Computed values

| Compound | Symmetry | System | Method | Remark | Result | expt. |
|---|---|---|---|---|---|---|
| HfNbTi2Si4 (hafnium niobium titanium silicide) | No. 47 | - | MACE-MPA-0 (machine-learned potential) | - | E_form -0.46 eV per atom | - |
| Sn2Zn3O5 | Imm2 | - | DFT-PBE | - | volume 15.0 Å³ per atom | - |
| Mg2GeCo3O6 | P3m1 | on the lattice of Mg2CdCo3O6 | DFT-PBE | - | average DOS within approximately ±0.4 eV of the Fermi level 0.671 states/eV per atom; spin polarization near the Fermi level -90.14 %; largest atomic spin magnetic moment 2.590 μ_B | - |
| Mg4ZnSe5 | C2/m | - | DFT-PBE | - | avg. NN distance at the Se site (6 neighbors) 2.741 angstrom | - |
| L10 TiAl | - | - | DFT-PBEsol | without LO-TO splitting | highest-frequency Γ mode without LO–TO splitting 309 cm⁻¹ | - |
| In6P5As | No. 115 | - | DFT (LDA) | - | volume 25.2 Å³ per atom | - |
| NiSnS2 (nickel tin sulfide) | No. 164 | - | MACE-MPA-0 (machine-learned potential) | - | C44 31.74 GPa; Poisson's ratio from the Hill-averaged bulk and shear moduli 0.417; polycrystalline longitudinal sound velocity 4.160 km s⁻¹; polycrystalline shear wave velocity 1.569 km s⁻¹; Debye temperature from elastic constants 200.5 K | - |
| Sc2Co3Ga10 intermetallic | No. 127 | - | DFT-PBE | - | E_form -0.38 eV per atom | - |
| Ta3W3C2N | No. 143 | - | DFT-PBE | - | average DOS within approximately ±0.2 eV of the Fermi level 0.400 states/eV per atom | - |
| ordered ZnSe0.4Te0.6 | No. 8 | - | SevenNet-0 (machine-learned potential) | - | volume 27.1 Å³ per atom | - |
| Ti4NbN5 (titanium niobium nitride) | No. 166 | uniaxial [11-20] strain of -0.75% | PET-MAD-S 1.6 (machine-learned potential) | - | volume 9.7 Å³ per atom | - |
| ordered GeS0.5Te0.5 | No. 8 | - | DFT-r2SCAN | - | volume 24.8 Å³ per atom | - |
| LaZn intermetallic | No. 221 | - | DFT (LDA) | - | volume 24.8 Å³ per atom | volume 26.37 Å³/atom (diffraction) |
| V4CP2 | P-62m | - | DFT-PBEsol | - | average DOS within approximately ±0.4 eV of the Fermi level 0.643 states/eV per atom | - |
| In2BP2As | No. 44 | - | DFT-r2SCAN | - | CBM effective mass 0.29 m0 | - |
| CrOCl | - | sheet, +2.4% biaxial strain in its plane | revPBE | - | largest atomic spin magnetic moment 3.087 μ_B | - |
| TiSiC2 | No. 186 | +1.5% (0001) biaxial strain | DFT-PBEsol | - | ΔE vs. the undeformed cell 6.107 meV per atom; ⟨σ∥⟩ (tension positive) 5.691 GPa | - |
| ordered PtSe1.25Te0.75 | No. 156 | uniaxial [1-100] strain of +3%, laterally clamped | PBE+D3(BJ) | - | average distance from each atom to its closest neighbor 2.604 angstrom; shortest Te nearest-neighbour distance 2.647 angstrom; largest Te–ligand distance in the first coordination shell 2.699 angstrom | - |
| cubic perovskite RbPbCl3 | Pm-3m | at 2 GPa | DFT-PBE | - | theoretical band gap 1.87 eV | - |
| AgSbTe2 | No. 131 | - | DFT-r2SCAN | - | E_form 0.05 eV per atom | AgSbTe2 (Fm-3m): formation enthalpy -44.5 kJ/mol (298 K, EMF) |
| WMoTe4 | - | sheet, -1% biaxial strain in its plane | DFT-PBEsol | doubtful | CBM effective mass 0.97 m0 | - |
| PbGeCSi | P3m1 | -3.6% biaxial strain in the (0001) plane, other dimensions held | PET-OMAD-S (machine-learned potential) | - | ΔE vs. the undeformed cell 34.11 meV per atom; ⟨σ∥⟩ (tension positive) -8.378 GPa | - |
| TaNiGeSi | Pmn21 | on the lattice of HfNiGeSi | DFT-PBEsol | - | average distance from each atom to its closest neighbor 2.433 angstrom; avg. NN distance at the Ta site (12 neighbors) 2.839 angstrom | - |
| La3Mn5HfO14 (lanthanum manganese hafnium oxide) | No. 150 | - | PBE+U | - | a-axis lattice constant 8.327 angstrom; lattice constant c 5.409 angstrom | - |
| ordered Hf0.25Ti0.75O2 | No. 71 | uniaxial [010] strain of +0.75% | DFT-PBE | doubtful | CBM effective mass 1.06 m0 | - |
| ordered PbS0.5Se0.5 | No. 99 | - | rVV10 | - | volume 29.0 Å³ per atom | - |
| V2GeO | No. 65 | at a pressure of 16 GPa | DFT (LDA) | - | average DOS within approximately ±0.2 eV of the Fermi level 0.548 states/eV per atom | - |
| Ba2ZrSnO6 (barium zirconium tin oxide) | No. 123 | +3.6% (110) biaxial strain | rigid-ion Morse (force field) | - | ΔE vs. the undeformed cell 35.74 meV per atom; ⟨σ∥⟩ (tension positive) 10.15 GPa | - |
| PbIn2ZrO6 | R32 | at 3 GPa | DFT-PBEsol | - | theoretical minimum direct band gap 2.093 eV | - |
| TaNbCN | P-6 | +2% uniaxial strain along [0001] | DFT-PBE | - | a-axis lattice constant 5.257 angstrom; lattice constant c 6.044 angstrom; crystal density 10.33 g/cc; average distance from each atom to its closest neighbor 2.111 angstrom; shortest C nearest-neighbour distance 2.112 angstrom; largest C–ligand distance in the first coordination shell 2.186 angstrom | - |
| YInAlN3 (yttrium indium aluminum nitride) | No. 156 | - | MACE-MPA-0 (machine-learned potential) | - | volume 12.1 Å³ per atom | - |
| Li2MgC2O6 | No. 148 | - | MACE-MPA-0 (machine-learned potential) | - | volume 9.6 Å³ per atom | - |